DFT results

Pd2W3 in I4/mmm (ε_biax = +3% in the (110) plane) was studied in r²SCAN, where its lattice constant a equals 2.671 Å, its cell parameter along the c axis equals 21.66 Å, its crystal density equals 16.48 g/cm3, its mean NN distance equals 2.671 Å, its shortest Pd–neighbor distance in the first coordination shell equals 2.671 Å and its distance from Pd to its farthest first-shell neighbor equals 2.921 Å. Within r2SCAN+D3(BJ), WNbS3Se in P3m1 is found to have a lattice constant a of 3.282 Å, a cell parameter along the c axis of 24.82 Å, a crystal density of 6.479 g/cm3 and a mean NN distance of 2.458 Å. AlMoO2 in R-3m was studied in r²SCAN, where its lattice constant a equals 2.787 Å, its cell parameter along the c axis equals 19.61 Å, its crystal density equals 5.850 g/cm3, its mean NN distance equals 1.948 Å, its shortest Al–neighbor distance in the first coordination shell equals 1.892 Å and its distance from Al to its farthest first-shell neighbor equals 1.892 Å. Measurements on C6H6O7 (P212121) find a = 6.266, b = 8.659, c = 13.504 Å (292 K, diffraction, on the paper's own axes). Within r2SCAN+D3(BJ), C6H6O7 in P212121 (at 2 GPa) is found to have a lattice constant a of 6.082 Å, a b-axis lattice constant of 8.105 Å, a cell parameter along the c axis of 13.08 Å, a crystal density of 1.958 g/cm3, a mean NN distance of 1.129 Å and a shortest O–neighbor distance in the first coordination shell of 0.987 Å. In experiments on C6H2F4 (P21/c), a = 4.472, b = 10.285, c = 6.342 Å (single crystal, 135 K, single-crystal diffraction, on the paper's own axes). C6H2F4 (tetrafluorobenzene) in P2_1/c was studied in rVV10, where its lattice constant a equals 4.451 Å, its b-axis lattice constant equals 10.03 Å, its crystal density equals 1.906 g/cm3, its mean NN distance equals 1.271 Å and its conventional unit-cell parameter β equals 107.3 degrees. GaHf4C3 in P6_3/mmc was studied in r²SCAN, where its lattice constant a equals 3.290 Å, its cell parameter along the c axis equals 24.43 Å, its crystal density equals 11.89 g/cm3 and its mean NN distance equals 2.340 Å. PtBa2LiO6 in I4/mmm was studied in r²SCAN, where its lattice constant a equals 5.720 Å, its cell parameter along the c axis equals 8.092 Å, its crystal density equals 7.184 g/cm3 and its mean NN distance equals 2.138 Å. Within r2SCAN+rVV10, SnGe2C in P3m1 is found to have a lattice constant a of 3.887 Å, a cell parameter along the c axis of 12.78 Å, a crystal density of 5.479 g/cm3 and a mean NN distance of 2.231 Å. Within PBEsol, ReRu4Co3 in Cmm2 (at 1.5 GPa) is found to have a lattice constant a of 5.238 Å, a b-axis lattice constant of 8.221 Å, a cell parameter along the c axis of 4.556 Å, a crystal density of 12.99 g/cm3, a mean NN distance of 2.535 Å and a mean distance d_avg of the 12 nearest atoms from the Re site of 2.599 Å. Ni2Co3Rh in Amm2 (ε_biax = +1.2% in the (001) plane) was studied in PBEsol, where its lattice constant a equals 4.086 Å, its b-axis lattice constant equals 7.637 Å, its cell parameter along the c axis equals 4.302 Å, its crystal density equals 9.825 g/cm3, its mean NN distance equals 2.475 Å and its shortest Ni–neighbor distance in the first coordination shell equals 2.459 Å. Within r²SCAN, Y4RuNi3 in P4/mmm is found to have a lattice constant a of 3.379 Å, a cell parameter along the c axis of 13.48 Å, a crystal density of 6.828 g/cm3 and a mean NN distance of 2.913 Å. Ru4WTi5 in P4/mmm (under 4 GPa pressure) was studied in r²SCAN, where its lattice constant a equals 3.060 Å, its cell parameter along the c axis equals 15.50 Å, its crystal density equals 9.468 g/cm3, its mean NN distance equals 2.650 Å, its shortest W–neighbor distance in the first coordination shell equals 2.710 Å and its distance from W to its farthest first-shell neighbor equals 3.185 Å. Within r²SCAN, Pb3Au2 in P6_3/mmc is found to have a lattice constant a of 4.753 Å, a cell parameter along the c axis of 13.84 Å, a crystal density of 12.45 g/cm3, a mean NN distance of 2.934 Å, a shortest Au–neighbor distance in the first coordination shell of 2.864 Å and a distance from Au to its farthest first-shell neighbor of 3.095 Å. Ga3In2P4As in Cm (uniaxially strained by -2% along [100]) was studied in HSE06, where its lattice constant a equals 13.03 Å, its b-axis lattice constant equals 4.009 Å, its cell parameter along the c axis equals 9.835 Å, its crystal density equals 4.693 g/cm3, its mean NN distance equals 2.400 Å and its shortest Ga–neighbor distance in the first coordination shell equals 2.356 Å. Within HSE06+D3, As2SO2 in C2 (ε_biax = +4.5% in the (001) plane) is found to have a lattice constant a of 10.45 Å, a b-axis lattice constant of 4.665 Å, a cell parameter along the c axis of 5.049 Å, a crystal density of 3.244 g/cm3, a mean NN distance of 1.894 Å and a shortest O–neighbor distance in the first coordination shell of 1.797 Å. In experiments on Nb2O5 (phase not stated), the density is 4.47 g/cm³ (given as specific gravity). Nb2O5 (niobium pentoxide) in P-1 was studied in HSE06+D3, where its lattice constant a equals 3.811 Å, its b-axis lattice constant equals 5.207 Å, its cell parameter along the c axis equals 5.564 Å, its crystal density equals 4.766 g/cm3, its mean NN distance equals 1.888 Å and its shortest O–neighbor distance in the first coordination shell equals 1.843 Å. Within PBEsol, Pt4Cr in P-1 (ε_biax = -1.2% in the (100) plane) is found to have a lattice constant a of 3.813 Å, a b-axis lattice constant of 4.741 Å, a cell parameter along the c axis of 4.723 Å, a crystal density of 19.33 g/cm3, a mean NN distance of 2.680 Å and a shortest Pt–neighbor distance in the first coordination shell of 2.676 Å. Within r²SCAN, Pt5Ir in C2/m (under 16 GPa pressure) is found to have a lattice constant a of 9.038 Å, a b-axis lattice constant of 2.733 Å, a cell parameter along the c axis of 7.721 Å, a crystal density of 22.47 g/cm3, a mean NN distance of 2.702 Å and a shortest Pt–neighbor distance in the first coordination shell of 2.690 Å. Within PBEsol, Ni2PtFe2Mn in P4mm (ε_biax = -1% in the (001) plane) (remark: doubtful) is found to have a lattice constant a of 2.591 Å, a cell parameter along the c axis of 10.56 Å, a crystal density of 11.22 g/cm3, a mean NN distance of 2.499 Å, a shortest Pt–neighbor distance in the first coordination shell of 2.591 Å and a distance from Pt to its farthest first-shell neighbor of 2.665 Å. Experiment gives Al4SiC4 (P63mc) a = 3.281, c = 21.67 Å (hexagonal, XRD) and a density of 3.03 g/cm³ (hexagonal). Within HSE06, α-Al4SiC4 is found to have a lattice constant a of 3.269 Å, a cell parameter along the c axis of 21.67 Å, a crystal density of 3.047 g/cm3, a mean NN distance of 1.934 Å, a shortest Al–neighbor distance in the first coordination shell of 1.907 Å and a distance from Al to its farthest first-shell neighbor of 2.173 Å. Within r²SCAN, Zr2CrAg in P4/mmm (-1% biaxial strain in the (001) plane) is found to have a lattice constant a of 3.191 Å, a cell parameter along the c axis of 7.253 Å, a crystal density of 7.696 g/cm3, a mean NN distance of 2.822 Å, a shortest Cr–neighbor distance in the first coordination shell of 2.743 Å and a distance from Cr to its farthest first-shell neighbor of 2.743 Å. PdLa in Pnma was studied in PBEsol (remark: doubtful), where its lattice constant a equals 7.356 Å. Within r²SCAN, Nb4Ba2LiNaO12 in I4/mmm (under 3 GPa pressure) is found to have a lattice constant a of 7.980 Å, a cell parameter along the c axis of 8.004 Å, a crystal density of 5.656 g/cm3, a mean NN distance of 2.140 Å, a shortest Li–neighbor distance in the first coordination shell of 2.570 Å and a distance from Li to its farthest first-shell neighbor of 2.939 Å. VNb3As4Te4 in C2 (under 8 GPa pressure) was studied in r²SCAN, where its lattice constant a equals 6.345 Å, its b-axis lattice constant equals 12.62 Å, its cell parameter along the c axis equals 6.348 Å, its crystal density equals 8.050 g/cm3, its mean NN distance equals 2.691 Å and its shortest V–neighbor distance in the first coordination shell equals 2.689 Å. Within r²SCAN, Mg2Hg2ZnTe5 in I-4m2 (+2% biaxial strain in the (001) plane) is found to have a lattice constant a of 4.647 Å, a cell parameter along the c axis of 31.32 Å, a crystal density of 5.662 g/cm3, a mean NN distance of 2.786 Å, a shortest Te–neighbor distance in the first coordination shell of 2.716 Å and a distance from Te to its farthest first-shell neighbor of 2.855 Å. Within PBEsol, MnPdSb4 in P2/m (spins up-down-up-down) is found to have a lattice constant a of 5.830 Å, a b-axis lattice constant of 3.321 Å, a cell parameter along the c axis of 6.625 Å, a crystal density of 8.395 g/cm3 and a mean NN distance of 2.579 Å. TiSi3NbC5 in P3m1 (uniaxially strained by +0.5% along [0001]) was studied in r²SCAN, where its lattice constant a equals 3.180 Å, its cell parameter along the c axis equals 13.38 Å, its crystal density equals 4.042 g/cm3, its mean NN distance equals 1.934 Å, its shortest Nb–neighbor distance in the first coordination shell equals 2.021 Å and its distance from Nb to its farthest first-shell neighbor equals 2.179 Å. GaB4N3P2 in R3m was studied in r²SCAN, where its lattice constant a equals 2.980 Å, its cell parameter along the c axis equals 36.41 Å, its crystal density equals 3.858 g/cm3 and its mean NN distance equals 1.724 Å. When In2Se3 (phase not stated) at ambient pressure is measured, the density is 5.7 g/cm³. When In2Se3 (α (rhombohedral, R), R-3m) at ambient pressure is measured, a = 4.025, c = 28.762 Å. In2Se3 (indium(III) selenide) in R-3m (under 2 GPa pressure) was studied in r²SCAN, where its lattice constant a equals 4.009 Å, its cell parameter along the c axis equals 25.86 Å, its crystal density equals 6.458 g/cm3, its mean NN distance equals 2.787 Å and its mean distance d_avg of the 3 nearest atoms from the In site equals 2.753 Å. Within PBEsol, AuAg3Ti3 in Cmmm (ε_biax = -2.4% in the (010) plane) is found to have a lattice constant a of 4.574 Å, a b-axis lattice constant of 21.59 Å, a cell parameter along the c axis of 4.575 Å, a crystal density of 9.762 g/cm3, a mean NN distance of 2.726 Å and a shortest Au–neighbor distance in the first coordination shell of 2.709 Å. BiTiBaNaO6 in F-43m was studied in HSE06, where its lattice constant a equals 8.063 Å, its crystal density equals 6.502 g/cm3, its mean NN distance equals 2.147 Å, its shortest Ba–neighbor distance in the first coordination shell equals 2.851 Å and its distance from Ba to its farthest first-shell neighbor equals 2.851 Å. Within PBEsol, Mn2S3 (manganese(III) sulfide) in R-3c (under 1.5 GPa pressure) is found to have a lattice constant a of 5.660 Å, a cell parameter along the c axis of 15.42 Å, a crystal density of 4.800 g/cm3, a mean NN distance of 2.258 Å, a shortest S–neighbor distance in the first coordination shell of 2.258 Å and a distance from S to its farthest first-shell neighbor of 2.295 Å.